Al1 In2 in P4/mmm, #123 by GGA-PBEsol (remark: doubtful) → ⟨v_F⟩ 9.954 10⁵ m/s
FrYSe2 in R-3m by GGA-PBEsol → static ε_r 13.6
Au3 Br3 Cs3 K1 Rb2 in Cm, #8 by r²SCAN → calculated electronic band gap 3.20 eV
La2Fe2AlSiC in Cm by GGA-PBEsol → DOS within ~0.4 eV of E_F 0.569 states/eV per atom, polycrystalline shear modulus in the Voigt-Reuss-Hill approximation 44.94 GPa, Young's modulus E in the Hill approximation 113.8 GPa, highest phonon frequency at q = 0 for the cell used in the calculation 836.0 1/cm, E_mix (ref. La2Fe2Al2C and La2Fe2Si2C, both C2/m) -11.37 meV/atom, polycrystalline Poisson's ratio ν (Hill average) 0.267
Cr1 Mo2 Ti1 in P4/mmm, #123 by WC → DOS within ~0.2 eV of E_F 0.769 states/eV per atom, ⟨v_F⟩ 5.172 10⁵ m/s
Cs2 P2 Si1 in Ibam, #72 by DD-r2SCANH+SOC → calculated electronic band gap 2.61 eV
Cd1 Se5 Zn4 in R3m, #160, -1.5% biaxial strain in the (0001) plane by r²SCAN → cell volume per atom 23.4 Å³/atom
C3 Hf4 N1 in Pm-3m, #221 by GGA-PBEsol → DOS within ~0.2 eV of E_F 0.184 states/eV per atom
Ge1 Si1 in C2/m, #12 by HSE → calculated electronic band gap 1.07 eV; vs measured: Si0.5Ge0.5 (alloy, amorphous): optical gap 1.45 eV (film, hydrogenated a-Si,Ge:H, about 50 at.% Ge, glow discharge, Tauc plot)
Bi4 Ca1 O8 Sr1 in Cm, #8, -1.2% biaxial strain in the (100) plane by HISS → calculated minimum direct energy gap 4.428 eV
S2 Te1 Y3 in P-3m1, #164 by GGA-PBEsol → cell volume per atom 22.8 Å³/atom
Cd1 Pb1 Sn1 Te3 in P3m1, #156 by GGA-PBEsol → DOS within ~0.2 eV of E_F 0.098 states/eV per atom, polycrystalline shear modulus in the Voigt-Reuss-Hill approximation 19.71 GPa, Young's modulus E in the Hill approximation 52.13 GPa, stiffness matrix element C11 75.32 GPa, stiffness matrix element C12 32.61 GPa, stiffness matrix element C13 39.69 GPa
Na1 Nb1 O4 Rb2 in I-42m, #121 by GGA-PBEsol → calculated minimum direct energy gap 3.515 eV
Al1 Co1 Nb1 Ni1 in F-43m, #216, +2% uniaxial strain along [111], other dimensions held by SevenNet-l3i5 (machine-learned potential) → energy relative to the unstrained structure 1.115 meV/atom, tension-positive uniaxial stress 2.906 GPa
S3 Sr2 Y1 in P-3m1, #164 by r²SCAN → DOS within ~0.2 eV of E_F 0.241 states/eV per atom, direction-averaged Drude plasma frequency 3.213 eV, ab-plane unscreened plasma frequency 3.789 eV, Drude ħω_p (c-axis component) 1.505 eV, direction-averaged resistivity scaling figure of merit (ρ_0λ) 31.02 10⁻¹⁶ Ω m², ρ_0λ within the basal plane 22.38 10⁻¹⁶ Ω m²
Cu3Al in I4/mmm by HSE → DOS within ~0.2 eV of E_F 0.249 states/eV per atom, ⟨v_F⟩ 11.98 10⁵ m/s
Au2 In1 Pt1 in I-4m2, #119 by HSEsol+SOC → cell volume per atom 16.9 Å³/atom
Al1 Se3 Te1 Tl1 Zn1 in P1, #1, -1.5% biaxial strain in the (001) plane by B3LYP → lowest optical phonon frequency at Γ (imaginary shown as negative) 58.28 1/cm
Cd1 Hg1 S3 Se1 Zn2 in Amm2, #38, +2.25% biaxial strain in the (100) plane by r2SCAN-L → calculated electronic band gap 0.50 eV
As2 Ga3 P1 in I4/mmm, #139 by GFN1-xTB (tight binding) → cell volume per atom 19.1 Å³/atom
In3 S2 Sb1 in Fmmm, #69 by PET-OMAD-S (machine-learned potential) → highest phonon frequency at q = 0 for the cell used in the calculation 235.3 1/cm
S3 Se1 Te2 Zn6 in C2, #5 by AM05 → formation energy -0.51 eV per atom
Cd6S3Se2Te in C2/m by SCAN → DOS within ~0.4 eV of E_F 0.130 states/eV per atom
Ca2 Cd3 Se4 Te1 in Cm, #8 by r2SCAN+D3(BJ) (remark: doubtful: it includes the strain energy of another functional's geometry) → formation energy -1.24 eV per atom
dimanganese arsenide in P4/nmm, #129 by GGA-PBEsol → cell volume per atom 13.1 Å³/atom; vs measured: volume 14.86 Å³/atom (diffraction)
Al1 Cu2 Nb1 in P6_3/mmc, #194 by DFT-LDA (remark: doubtful: it includes the strain energy of another functional's geometry) → formation energy -0.11 eV per atom
TiRh3 in Pm-3m, -3% uniaxial strain along [111] by HSE03 → cell volume per atom 13.6 Å³/atom; vs measured: unstrained TiRh3 (Pm-3m): volume 13.96 Å³/atom (diffraction)
Cd2 Pb2 S1 Te3 in P3m1, #156 by revM11 → calculated electronic band gap 5.44 eV
Cd1 Na2 Se4 Si1 in I-42m, #121 by r²SCAN → lowest optical phonon frequency at Γ (imaginary shown as negative) 54.14 1/cm, orientationally averaged electronic relative permittivity ε_r,∞ 5.442, orientationally averaged refractive index in the long-wavelength limit 2.333, optical birefringence (extraordinary minus ordinary) 0.310
Cd3 Hg5 S6 Se2 in P3m1, #156 by r2SCAN+rVV10+SOC → cell volume per atom 26.0 Å³/atom
Hg1 Sr1 in Pm-3m, #221 by PET-OMAD-S (machine-learned potential) → compression modulus 31 GPa
W2IrPt in Pmm2 by GGA-PBEsol → lowest optical phonon frequency at Γ (imaginary shown as negative) 105.1 1/cm, total EPC strength λ 0.283, conduction-electron mean free path at 300 K 9.364 nm